First-principles data

crystal, symmetry, system, functional, remark, result, observed
MgZnO2, P-4m2, "neutral H in an interstitial position, 32 atoms per supercell", DFT-LDA, -, computed maximum bandgap in the neighbourhood of the Fermi energy 1.919 eV; computed energy gap between occupied and unoccupied states 0.000 eV, Mg0.5Zn0.5O (alloy): band gap 4.5 eV (film)
Sr3As2O8, R-3m, -, PBE0+D4, -, computed maximum bandgap in the neighbourhood of the Fermi energy 6.887 eV; computed energy gap between occupied and unoccupied states 6.887 eV, -
W5S4Se2Te4, Cm, "Sb substituting for W (next to 3 S, 2 Se and 1 Te), 10% Sb", HSE06 hybrid DFT, -, computed maximum bandgap in the neighbourhood of the Fermi energy 0.307 eV; computed energy gap between occupied and unoccupied states 0.307 eV; total spin magnetic moment of the cell 1 Bohr magnetons; largest local magnetic moment (spin contribution) 0.347 Bohr magnetons, -
NaCl-type calcium telluride, -, -, GGA-PBE, -, computed maximum bandgap in the neighbourhood of the Fermi energy 1.564 eV; computed energy gap between occupied and unoccupied states 1.564 eV, optical gap 4.1 eV
GeSb2Se4, R3m, -, HSE06@PBE, -, computed maximum bandgap in the neighbourhood of the Fermi energy 0.458 eV; computed energy gap between occupied and unoccupied states 0.458 eV, -
SiGe2N4, P21/m, -, HSE03, -, computed maximum bandgap in the neighbourhood of the Fermi energy 3.960 eV; computed energy gap between occupied and unoccupied states 3.960 eV, -
willemite-II silicon nitride, -, "Ge substituting for Si, 1-in-12 replacement", GGA-PBE, -, computed maximum bandgap in the neighbourhood of the Fermi energy 3.693 eV; computed energy gap between occupied and unoccupied states 3.693 eV, undoped Si3N4 (amorphous): band gap 5.0 eV (298 K)
PbCdSeTe, R3m, "Cl substituting for Te, doped with 14.3% chlorine", r2SCAN meta-GGA, -, computed maximum bandgap in the neighbourhood of the Fermi energy 0.573 eV; computed energy gap between occupied and unoccupied states 0.000 eV, -
Zn2SeTe, P-4m2, -, mBJ, -, computed maximum bandgap in the neighbourhood of the Fermi energy 2.267 eV; computed energy gap between occupied and unoccupied states 2.267 eV, "ZnSe0.5Te0.5 (alloy, F-43m): band gap 2.12 eV"
Mg2Cd4Zn4TeS9, Cm, small pair separation, DFT-LDA, "doubtful: the cells may differ in a second way, such as a distortion that only some of them made, so their differences needn't come from the stated change", computed maximum bandgap in the neighbourhood of the Fermi energy 1.083 eV; computed energy gap between occupied and unoccupied states 1.083 eV, -
SnGeSi2O8, Cmm2, "neutral Ge-on-Si antisite defect (site 1 of 2), 24 atoms per supercell", r2SCAN meta-GGA, -, computed maximum bandgap in the neighbourhood of the Fermi energy 3.116 eV; computed energy gap between occupied and unoccupied states 3.116 eV, -
In2AlN3, P3m1, "Ge substituting for Al, 1-in-4 replacement", r2SCAN meta-GGA, -, computed maximum bandgap in the neighbourhood of the Fermi energy 0.349 eV; computed energy gap between occupied and unoccupied states 0.000 eV, -
spinel Sc2ZnS4, -, "neutral missing Sc atom, 28 atoms per supercell", GGA-PBE, "doubtful: the moment doesn't fit the electron count, so bands are partly filled on this k-mesh", computed maximum bandgap in the neighbourhood of the Fermi energy 0.514 eV; computed energy gap between occupied and unoccupied states 0.000 eV, "undoped Sc2ZnS4 (Fd-3m): optical gap 2.1 eV (at 300 K, by optical measurement)"
InGa3N4, P3m1, "neutral H in an interstitial position, 32 atoms per supercell", r2SCAN meta-GGA, -, computed maximum bandgap in the neighbourhood of the Fermi energy 1.058 eV; computed energy gap between occupied and unoccupied states 0.000 eV, "In0.25Ga0.75N (alloy, wurtzite, P63mc): band gap 2.71 eV (film, spectroscopic ellipsometry)"
Li2TiMoO6, R3, "Zn substituting for Li (6-fold site), doped with 25% zinc", r2SCAN0, doubtful, computed maximum bandgap in the neighbourhood of the Fermi energy 3.008 eV; total spin magnetic moment of the cell 1 Bohr magnetons; largest local magnetic moment (spin contribution) 0.828 Bohr magnetons, -
diamond cubic silicon, Fd-3m, -, GGA-PBEsol, -, computed maximum bandgap in the neighbourhood of the Fermi energy 0.462 eV; computed energy gap between occupied and unoccupied states 0.462 eV, "band gap 1.12 eV (adamantine, 300 K)"
wurtzite gallium phosphide, -, "(0001) biaxial strain, ε∥ = -1.5%", PBE0@PBE, -, computed maximum bandgap in the neighbourhood of the Fermi energy 2.742 eV; computed energy gap between occupied and unoccupied states 2.742 eV, "GaP (wurtzite, P63mc): band gap 2.13 eV (nanostructure, 4 K)"
NaNCO, R3m, "neutral missing N atom, 52 atoms per supercell", r2SCANh, -, computed maximum bandgap in the neighbourhood of the Fermi energy 4.815 eV; computed energy gap between occupied and unoccupied states 0.000 eV; total spin magnetic moment of the cell 1 Bohr magnetons; largest local magnetic moment (spin contribution) 0.172 Bohr magnetons, -
Y2Sc2InN5, R3m, "neutral Y-on-Sc antisite (site 1 of 2), 30-atom cell", DFT-LDA, -, computed maximum bandgap in the neighbourhood of the Fermi energy 0.496 eV; computed energy gap between occupied and unoccupied states 0.496 eV, -
scheelite-type hafnium germanate, -, "neutral O interstitial, 24 atoms per supercell", GGA-PBE, -, computed maximum bandgap in the neighbourhood of the Fermi energy 3.971 eV; computed energy gap between occupied and unoccupied states 3.971 eV, -
Sn3GeO8, Immm, "Bi substituting for Sn (site 2 of 2), 1-in-6 replacement", DFT-LDA, -, computed maximum bandgap in the neighbourhood of the Fermi energy 0.220 eV; computed energy gap between occupied and unoccupied states 0.000 eV, -
La5LuO9, Cm, -, SCAN, -, computed maximum bandgap in the neighbourhood of the Fermi energy 4.266 eV; computed energy gap between occupied and unoccupied states 4.266 eV, -
aluminum oxychloride (AlOCl), Pmmn, "N substituting for O, 1-in-8 replacement", DFT-LDA, -, computed maximum bandgap in the neighbourhood of the Fermi energy 4.899 eV; computed energy gap between occupied and unoccupied states 0.565 eV, -
Ge2SeTe, Cm, "Bi substituting for Te, 11.1% bismuth, -1% biaxial epitaxial strain on (010), i.e. {11-20} referred to the hexagonal parent cell", GGA-PBEsol, -, computed maximum bandgap in the neighbourhood of the Fermi energy 0.228 eV; computed energy gap between occupied and unoccupied states 0.000 eV, -